| Compound | Space group | System | experiment | Method | Remark | Result |
|---|---|---|---|---|---|---|
| monoclinic KSbS2(001) surface | C2/c, monoclinic | 5.9-Å-thick slab | - | PBE+D3(BJ) | - | E_vac − E_CBM 3.5 eV |
| monoclinic Ga3AlAs3Sb | Cm, monoclinic | - | - | PET-OMAD-S (machine-learned potential) | - | volume 24 Å3/atom |
| monoclinic CuAu2(001) surface | C2/c, monoclinic | 9.1-Å-thick slab | - | DFT (PBEsol) | - | E_vac − EF 5.2 eV |
| CsRbPtCl3Br3 | R3m | - | - | DFT (PBE) | doubtful | hole effective mass (harmonic mean over directions) 1.710 m₀ |
| rhombohedral SrSnF4 | R-3m, rhombohedral | S-on-F substitution (next to 3 Sn and 1 Sr), 1 out of 16 | - | PBEsol+D3(BJ) | doubtful: it includes the strain energy of another functional's geometry | ΔE_sub 4.9 eV |
| In2AlP2Sb | P-3m1 | (11-20) surface, 7.6 Å film | - | DFT (r2SCAN) | - | E_vac − EF 5.2 eV |
| orthorhombic Ti2HfCN2(010) surface | Imm2, orthorhombic | 6.5-Å-thick slab | - | BLYP | doubtful: it includes the strain energy of another functional's geometry | surface energy σ 1.1 J m-2 |
| rhombohedral ordered Sc0.8In0.2N | R-3m, rhombohedral | Zr-on-Sc substitution (site 1 of 2), x_Zr = 6.25% | - | DFT (PBE) | - | unit-cell edge length a 3.231 angstrom; lattice parameter c 39.36 angstrom; average distance from the dopant site to its 6 nearest neighbors 2.242 angstrom; ΔV_atom/V_atom 0.234 % |
| cubic VCoSi(110) surface | F-43m, cubic | 11.5-Å-thick slab | - | DFT (r2SCAN) | - | surface energy σ 3.0 J m-2 |
| rhombohedral ordered ZnS0.5Se0.5 | R3m, rhombohedral | neutral Se vacancy, supercell size: 28 atoms | - | DFT (PBEsol) | - | mean outward NN displacement Δr around the defect -0.315 angstrom; largest displacement of a host atom 0.615 angstrom |
| Si6Ge5Sn | P3m1 | Co substituting for Si (site 3 of 6), 1 in 18 | - | DFT (PBE) | - | N(E) within ~0.4 eV of EF 0.168 states/eV per atom |
| Cd6Se5S | P31m | - | - | PET-OMAD-S (machine-learned potential) | - | volume 28 Å3/atom |
| cubic NiCu2(111) surface | Fm-3m, cubic | 15.9-Å-thick slab | - | DFT (LDA) | doubtful: it includes the strain energy of another functional's geometry | surface energy σ 1.3 J m-2 |
| trigonal Li2SnN2(11-20) surface | P-3m1, trigonal | 8.1-Å-thick slab | - | DFT (r2SCAN) | - | surface energy σ 1.6 J m-2 |
| orthorhombic Sc3S2N | Immm, orthorhombic | - | - | DFT (r2SCAN) | doubtful: it includes the strain energy of another functional's geometry | heat of formation -2.1 eV atom⁻¹ |
| monoclinic Ta2WMo2(100) surface | C2/m, monoclinic | 13.1-Å-thick slab | - | EAM (force field) | - | surface energy σ 2.4 J m-2 |
| monoclinic YTaO4 | P21, monoclinic | N-on-O substitution (next to 3 O, 2 Ta and 2 Y), 1 out of 16 | - | RPBE | - | cell spin magnetic moment 1 μB; highest spin magnetic moment among all atomic sites 0.686 μB |
| ZrTiO4 | I-4m2 | (100) surface, 5.9 Å film | - | DFT (PBE) | - | E_vac − E_CBM 4.1 eV |
| rhombohedral ordered CoGe0.125Si0.875 | R3, rhombohedral | Fe-on-Co substitution (site 4 of 4), 1 out of 16 | - | DFT (PBE) | doubtful: it includes the strain energy of another functional's geometry | ΔE_sub 0.3 eV |
| rhombohedral ordered Sc0.5Al0.5N | R-3m, rhombohedral | neutral Al vacancy, supercell size: 28 atoms | - | DFT (PBE) | doubtful | cell spin magnetic moment 0.186 μB; highest spin magnetic moment among all atomic sites 0.022 μB |
| monoclinic BiSb5Te9 | Cm, monoclinic | 2D sheet, number of layers: 1 | - | PBE+D3(BJ) | - | heat of formation -0.1 eV atom⁻¹ |
| anti-Ruddlesden–Popper Ca4As2O(100) surface | I4/mmm, tetragonal | 11.2-Å-thick slab | - | WC | - | ionization potential 2.4 eV |
| rhombohedral KBiTe2 | R-3m, rhombohedral | As-on-Te substitution, biaxial ε∥ = -0.8% on (0001), doping level 1/14 | - | MACE-MPA-0 (machine-learned potential) | - | ΔE_sub 1.2 eV |
| tetragonal TaNiAl2(100) surface | I-4m2, tetragonal | 5.7-Å-thick slab | - | vdW-DF2 | doubtful: it includes the strain energy of another functional's geometry | surface energy σ 1.7 J m-2 |
| In4GaP3As2 | Cm | neutral P interstitial, 30-atom cell, from the pure elements | - | PET-OMat-S (machine-learned potential) | - | E_f 1.9 eV |
| rhombohedral WCo2Ni2Si7 | R3m, rhombohedral | - | - | PET-OMat-S (machine-learned potential) | - | Hill shear modulus 63.58 GPa; Hill-averaged Young's modulus 168.2 GPa; second-order elastic constant C11 243.3 GPa; second-order elastic constant C12 113.3 GPa; second-order elastic constant C13 114.1 GPa; second-order elastic constant C33 255.7 GPa |
| orthorhombic CdHg2Te3(010) surface | Imm2, orthorhombic | 13.8-Å-thick slab | - | revPBE+D3(BJ) | doubtful: the reference from which the result counts may be unsound | surface energy σ 0.4 J m-2 |
| SiO2 | - | (100)-cut slab, thickness ≈ 10 Å, S substituted for the outermost O | - | HSE06@PBE | - | ionization potential 5.0 eV |
| full-Heusler TiRu2Al(110) surface | - | 8.5-Å-thick slab | - | r2SCAN+SOC | - | E_vac − EF 4.6 eV |
| hexagonal ZrSiC2(11-20) surface | P63mc, hexagonal | 8.4-Å-thick slab | - | DFT (PBEsol) | - | theoretical electronic band gap 0.3 eV |
| monoclinic ordered HfSe1.5S0.5 | Cm, monoclinic | 2D sheet, 3L | bulk HfSe1.5S0.5 (alloy, P-3m1): band gap 1.35 eV (300 K, optical absorption edge) | PBE+D3(BJ) | - | theoretical lowest direct bandgap 0.482 eV |
| Ta2WSi6 | - | (001)-cut slab, film thickness ca. 13 Å, {0001} surface in the underlying hexagonal setting, V substitution at the outermost Ta positions | - | RPBE | - | magnetic moment 0.1 μ_B/atom |